- F3NS (Pnma, No. 62): rev-vdW-DF2 atomic volume 15.6 Å³ per atom
- wurtzite ZnSe (P63mc), -1.5% uniaxial strain along [1-100]: GLLB-SC hole effective mass (harmonic mean over directions) 0.355 m_0; vs lab value: unstrained ZnSe (zincblende, F-43m): hole mass = 0.6 m_e (300 K)
- C4H5ClN2O4 (P21/c, No. 14), at 4.5 gigapascals: r2SCAN+rVV10 electron effective mass m* 2.52 m_0
- AlAuHfPd (F-43m, No. 216): MACE-MPA-0 (machine-learned potential) Hill shear modulus 20.22 GPa, Hill-averaged Young's modulus 57.95 GPa, elastic constant C11 155.9 GPa, elastic constant C12 139.3 GPa, elastic constant C44 36.15 GPa, Voigt-Reuss-Hill Poisson ratio ν_VRH 0.433
- Mn4NbO9Ta (P3c1, No. 158): r2SCAN meta-GGA magnetic moment per atom 1.33 μB per atom
- MnP-type SV, uniaxial ε_[100] = +1.6%, ε_⊥ = 0: SevenNet-l3i5 (machine-learned potential) strain energy 2.317 meV atom⁻¹, σ (uniaxial, tension positive) 3.365 GPa
- HgPb4Se5 (R-3m, No. 166): HSE06 hybrid DFT formation energy per atom -0.50 eV/atom
- La2LuO6Y (P-3m1, No. 164): vdW-DF-C09 electron effective mass m* 0.47 m_0
- O2Sn (I-42d, No. 122): HSE06 hybrid DFT theoretical minimum direct band gap 3.922 eV; vs lab value: O2Sn (P42/mnm): band gap = 3.6 eV (bulk)
- C12H10Br2ZnN2O4 (P-1, No. 2), cell parameters taken from C12H10Cl2ZnN2O4: GW (G0W0 from r2SCAN) theoretical minimum direct band gap 4.813 eV
- ordered Hg0.4Cd0.6S0.8Se0.2 (I-4m2, No. 119): DFT (PBEsol) atomic volume 25.7 Å³ per atom
- gamma′-Co4N, biaxial ε_∥ = +1.5%, (001) plane: GAM magnetic moment per atom 1.39 μB per atom
- PbSi4O9 (C2): MACE-MPA-0 (machine-learned potential) incompressibility 137 GPa
- BiCa2LaO6 (C2/m, No. 12): SevenNet-0 (machine-learned potential) atomic volume 15.6 Å³ per atom
- ordered Cs3Ta0.5Nb0.5Te4 (P-43m, No. 215): SCAN hole effective mass (harmonic mean over directions) 1.119 m_0
- Hf5In4Al (P4/mmm): r2SCAN meta-GGA atomic volume 20.8 Å³ per atom
- N10Ta3V3 (Amm2, No. 38), biaxial ε_∥ = +0.5%, (001) plane: TM (remark: doubtful) electron effective mass m* 0.65 m_0
- O10Sr4Ti3 (I4/mmm, No. 139), at 6 gigapascals: r2SCAN meta-GGA electron effective mass m* 0.64 m_0
- wurtzite InP (P63mc, No. 186), biaxial ε_∥ = -1.6%, (10-10) plane: DFT (PBEsol) atomic volume 24.9 Å³ per atom; vs lab value: unstrained InP (F-43m): volume = 25.27 Å³/atom (diffraction)
- Mn4NiIn5 (P4/mmm): PBEsol+DMFT largest paramagnetic-state d-shell local moment at long times 3.595 μ_B, largest instantaneous d-shell magnetic moment 3.723 μ_B
- Ca2PbO3 (P-3m1): DFT (PBEsol) (remark: doubtful) electron effective mass m* 1.06 m_0
- Co8Cu (I4/mmm, No. 139): HSE06 hybrid DFT (remark: doubtful: it relaxed to a cell whose proportions differ from the given one's by over 8%) atomic volume 11.9 Å³ per atom
- IrKO2 (P-3m1, No. 164): SevenNet-0 (machine-learned potential) formation energy per atom -0.85 eV/atom
- MoCr3Al2C2 (P3m1), +0.5% biaxial strain in the (10-10) plane: DFT (PBEsol) density of states within about 0.2 eV of the Fermi energy 0.765 states/eV per atom, strain energy 0.796 meV atom⁻¹, average in-plane stress (tensile positive) 2.139 GPa